We ran MS-PBEl on Ga₄NAs₂Sb [R3m] and found that its electronic DOS in a window of about ±0.2 eV centered on the Fermi energy is 0.090 states/eV per atom. We ran HSE06 hybrid DFT on SrAu₄Sb₄ [I4/m] and found that its electronic DOS in a window of about ±0.2 eV centered on the Fermi energy is 0.191 states/eV per atom. We ran GGA-PBEsol on Zr₄ZnSnC₂ [P6̄m2] and found that its electronic DOS in a window of about ±0.2 eV centered on the Fermi energy is 0.582 states/eV per atom. We ran DFT-LDA on HfNb₂Cu [P4/mmm] and found that its electronic DOS in a window of about ±0.2 eV centered on the Fermi energy is 0.889 states/eV per atom. We ran r2SCAN+SOC on cubic Laves phase ZrFe₂ and found that its electronic DOS in a window of about ±0.2 eV centered on the Fermi energy is 0.540 states/eV per atom, its largest on-site spin moment is 2.255 Bohr magnetons and its maximum magnitude of the site-projected orbital moment is 0.037 Bohr magnetons. When it is measured, the ordered moment is 2.11 μB (single crystal, for Fe, 4.2 K, polarized and unpolarized neutron diffraction). When TaPd₂Al [P6₃/mmc] is calculated with r2SCAN+rVV10, the electronic DOS in a window of about ±0.2 eV centered on the Fermi energy is 0.590 states/eV per atom. We ran GGA-PBEsol on Gd₂Co₂B₃C [P1] (at 3 GPa) and found that its electronic DOS in a window of about ±0.2 eV centered on the Fermi energy is 0.612 states/eV per atom, its spin polarization near the Fermi level is -4.77 % and its largest on-site spin moment is 6.932 Bohr magnetons. When ScHfNi₄Si₂ [Amm2] is calculated with r2SCAN+rVV10, the electronic DOS in a window of about ±0.2 eV centered on the Fermi energy is 0.454 states/eV per atom. We ran r2SCAN meta-GGA on InGa₂ [I4/mmm] (+2% biaxial strain in the (001) plane) and found that its electronic DOS in a window of about ±0.2 eV centered on the Fermi energy is 0.403 states/eV per atom and its ⟨vF⟩ is 14.11 10⁵ m/s. We ran r2SCAN meta-GGA on Ti₅FeSn₂O [Cm] and found that its electronic DOS in a window of about ±0.2 eV centered on the Fermi energy is 0.656 states/eV per atom, its spin polarization near the Fermi level is -19.04 % and its largest on-site spin moment is 2.814 Bohr magnetons. When Mg₃LiCu₂ [P4/mmm] is calculated with HSE06 hybrid DFT, the electronic DOS in a window of about ±0.2 eV centered on the Fermi energy is 0.270 states/eV per atom. We ran DFT-LDA on GdPdSn [P6̄2m] and found that its electronic DOS in a window of about ±0.2 eV centered on the Fermi energy is 0.326 states/eV per atom, its spin polarization near the Fermi level is 7.00 % and its largest on-site spin moment is 7.185 Bohr magnetons. When CsZn4Bi3 [P4/mmm] is calculated with TASK (remark: doubtful), the electronic DOS in a window of about ±0.2 eV centered on the Fermi energy is 0.095 states/eV per atom. We ran vdW-DF-cx on PtPd₃Co₄ [I4/mmm] and found that its electronic DOS in a window of about ±0.2 eV centered on the Fermi energy is 1.199 states/eV per atom, its spin polarization near the Fermi level is -76.08 % and its largest on-site spin moment is 1.816 Bohr magnetons. When Mn4GaZn [Cmmm] is calculated with r2SCAN meta-GGA, the electronic DOS in a window of about ±0.2 eV centered on the Fermi energy is 0.928 states/eV per atom. We ran HSE03 on LiY₂Cu₂ [P4/mbm] (remark: doubtful) and found that its electronic DOS in a window of about ±0.2 eV centered on the Fermi energy is 0.778 states/eV per atom. We ran r2SCAN+rVV10 on Al₅WCo₄ [P4/mmm] and found that its electronic DOS in a window of about ±0.2 eV centered on the Fermi energy is 0.555 states/eV per atom. When Ba2AlPbS6 [P4/mmm] is calculated with BLYP, the electronic DOS in a window of about ±0.2 eV centered on the Fermi energy is 0.811 states/eV per atom. We ran HSE12s on V₅Se₂S₂ [C2/m] (+3.6% biaxial strain in the (001) plane) and found that its electronic DOS in a window of about ±0.2 eV centered on the Fermi energy is 0.433 states/eV per atom, its strain energy is 29.63 meV/atom and its average in-plane normal stress (+ tensile, − compressive) is 8.382 GPa. We ran GGA-PBEsol on ordered BaPt₂In₁.₅Ga₀.₅ [P4̄m2] (remark: doubtful) and found that its electronic DOS in a window of about ±0.2 eV centered on the Fermi energy is 0.613 states/eV per atom. We ran r2SCAN meta-GGA on rhombohedral Bi (+1.5% shear strain between [1-100] and [11-20]) (remark: doubtful: the k-mesh, or the interpolation on it, may be too coarse) and found that its electronic DOS in a window of about ±0.2 eV centered on the Fermi energy is 0.074 states/eV per atom. We ran HSE06 hybrid DFT on ZrSc₂Pt₃Zn₃ [Amm2] and found that its electronic DOS in a window of about ±0.2 eV centered on the Fermi energy is 0.622 states/eV per atom. We ran r2SCAN meta-GGA on MgPt₄PdSb [P4/mmm] (+0.75% biaxial strain in the (001) plane) and found that its electronic DOS in a window of about ±0.2 eV centered on the Fermi energy is 0.361 states/eV per atom, its strain energy is 1.304 meV/atom and its average in-plane normal stress (+ tensile, − compressive) is 1.648 GPa. When Au₃Pd [I4/mmm] (on the lattice of Au3Cu) is calculated with r2SCAN meta-GGA, the electronic DOS in a window of about ±0.2 eV centered on the Fermi energy is 0.292 states/eV per atom, the Hill-averaged shear modulus GH is 38.08 GPa, the E_Hill is 107.5 GPa, the second-order elastic constant C11 is 231.3 GPa, the second-order elastic constant C12 is 191.4 GPa and the second-order elastic constant C13 is 187.2 GPa. When LuFeGe2 [Cmcm] (-1.5% biaxial strain in the (001) plane) is calculated with HSE06 hybrid DFT (remark: doubtful: the k-mesh, or the interpolation on it, may be too coarse), the electronic DOS in a window of about ±0.2 eV centered on the Fermi energy is 0.553 states/eV per atom. We ran DFT-LDA on Hf₃IrCu₂Al₃ [P6̄2m] (at 12 GPa) and found that its electronic DOS in a window of about ±0.2 eV centered on the Fermi energy is 0.687 states/eV per atom. We ran DFT-LDA on ordered Ge₁.₅Si₁.₅C₂ [R3m] (at 2 GPa) and found that its electronic DOS in a window of about ±0.2 eV centered on the Fermi energy is 0.210 states/eV per atom. We ran mTASK on TiPtAu [I4mm] and found that its electronic DOS in a window of about ±0.2 eV centered on the Fermi energy is 0.367 states/eV per atom and its ⟨vF⟩ is 5.132 10⁵ m/s. When Sc₄N [Cmce] is calculated with TM, the electronic DOS in a window of about ±0.2 eV centered on the Fermi energy is 1.746 states/eV per atom. When Zr8W [I4/mmm] is calculated with GGA-PBEsol, the electronic DOS in a window of about ±0.2 eV centered on the Fermi energy is 1.527 states/eV per atom. When Al₄N₃Sb [P4̄m2] is calculated with GGA-PBEsol, the electronic DOS in a window of about ±0.2 eV centered on the Fermi energy is 0.350 states/eV per atom. When Ca2Pd6Ga [C2/m] (+2% uniaxial strain along [100]) is calculated with r2SCAN meta-GGA, the electronic DOS in a window of about ±0.2 eV centered on the Fermi energy is 0.315 states/eV per atom, the strain energy is 2.246 meV/atom and the tension-positive uniaxial stress is 1.957 GPa.